Computed values

| formula | space group | case | theory | remark | result | experiment |
|---|---|---|---|---|---|---|
| Sn2Ni3Sb2 | Cm | +1% biaxial strain in the (001) plane | DFT-LDA | - | electronic density of states near the Fermi level (within about 0.2 eV) 0.414 states/eV per atom; strain-induced change in total energy 1.949 meV/atom; average in-plane normal stress (+ tensile, − compressive) 1.792 GPa | - |
| AlCu | Pm-3m | - | DFT (PBE) | - | electronic density of states near the Fermi level (within about 0.2 eV) 0.347 states/eV per atom; avg. Fermi velocity v_F 9.033 10⁵ m/s | - |
| ordered Ta0.2Nb0.8N | P-6m2 | +2.4% biaxial strain in the (11-20) plane, other dimensions held | r2SCAN meta-GGA | doubtful | electronic density of states near the Fermi level (within about 0.2 eV) 0.054 states/eV per atom; strain-induced change in total energy 31.34 meV/atom | - |
| iron monoboride | Cmcm | - | DFT-LDA | - | electronic density of states near the Fermi level (within about 0.2 eV) 0.861 states/eV per atom; avg. Fermi velocity v_F 2.325 10⁵ m/s; spin polarization near E_F -58.48 %; largest local magnetic moment (spin contribution) 1.103 μB | FeB (Pnma): ordered moment 1.1 μB (for Fe, 4 K, magnetisation) |